DFT results

[GFN1-xTB (tight binding)] ordered Ge0.75Si0.25 in P-4m2, No. 115, +1.5% strain applied along the [100] axis: cell volume per atom = 23.9 Å³ per atom
[PBE] NbMo2 in P-3m1, No. 164: cell volume per atom = 16.5 Å³ per atom
[PBE] KNaMg2As2 in P4mm, No. 99, -1.5% (100) biaxial strain: cell volume per atom = 25.0 Å³ per atom
[PET-OMAD-S (machine-learned potential)] ordered AlAs0.5Sb0.5 in R3m, No. 160, +1% (11-20) biaxial strain: cell volume per atom = 26.3 Å³ per atom
[r²SCAN+rVV10] CrSi2 in I4/mmm: cell volume per atom = 11.6 Å³ per atom [observed: CrSi2 (P6422): volume 12.02 Å³/atom (diffraction)]
[PBE] Al2SeS in Pmn21: cell volume per atom = 25.5 Å³ per atom
[GFN1-xTB (tight binding)] zinc-blende AlP in F-43m, No. 216, -1.5% strain applied along the [110] axis: cell volume per atom = 21.3 Å³ per atom
[Stillinger-Weber (force field)] CdHgSeTe in I-4m2: cell volume per atom = 30.8 Å³ per atom
[LAK] alpha-Sn, +1% (001) biaxial strain: cell volume per atom = 38.5 Å³ per atom [observed: unstrained Sn (Fd-3m): volume 34.19 Å³/atom (diffraction)]
[EAM (force field)] FeAg3 in Pm-3m, No. 221 (remark: not the ground state): cell volume per atom = 16.0 Å³ per atom
[PBE] CuAu-ordered Al0.5Ga0.5As, -1.5% (110) biaxial strain: cell volume per atom = 23.3 Å³ per atom
[PBEsol] ZrMoN2 in P-6m2, No. 187: cell volume per atom = 10.9 Å³ per atom
[PBEsol] fcc Ir in Fm-3m, No. 225: cell volume per atom = 14.0 Å³ per atom [observed: volume 14.15 Å³/atom (diffraction)]
[PET-OMat-S (machine-learned potential)] MnSnO4 in Cmmm: cell volume per atom = 11.2 Å³ per atom
[CHGNet 0.3.0 (machine-learned potential)] Mg6CuSn in Amm2, +2% biaxial strain in the (001) plane: cell volume per atom = 21.5 Å³ per atom
[r²SCAN] ordered Hg0.5Mg0.5Se in P6_3mc, No. 186: cell volume per atom = 27.9 Å³ per atom
[LDA] SiO2 in I4_1/amd, No. 141: cell volume per atom = 8.4 Å³ per atom [observed: SiO2 (P3121): volume 12.58 Å³/atom (diffraction)]
[PBEsol] Y2InGaS6 in P-6m2, No. 187, under an applied pressure of 3 GPa: cell volume per atom = 22.4 Å³ per atom
[PBE+D3(BJ)] HfSnS4 in P-3m1, No. 164, +1.2% (0001) biaxial strain: cell volume per atom = 22.5 Å³ per atom
[PBE+D3(BJ)] Bi2SbTe3 in P3m1, No. 156: cell volume per atom = 32.9 Å³ per atom
[PBEsol] MgB2ZrO6 in R-3, No. 148, -1.5% (0001) biaxial strain: cell volume per atom = 9.7 Å³ per atom
[MACE-MPA-0 (machine-learned potential)] Cu6TaVSe8 in P-4m2, No. 115, +1% (001) biaxial strain: cell volume per atom = 23.4 Å³ per atom
[PBEsol] CaTl2Si2 in P4mm, No. 99: cell volume per atom = 28.5 Å³ per atom
[PBE+D3] rock-salt InTe: cell volume per atom = 30.1 Å³ per atom [observed: volume 29.22 Å³/atom (diffraction)]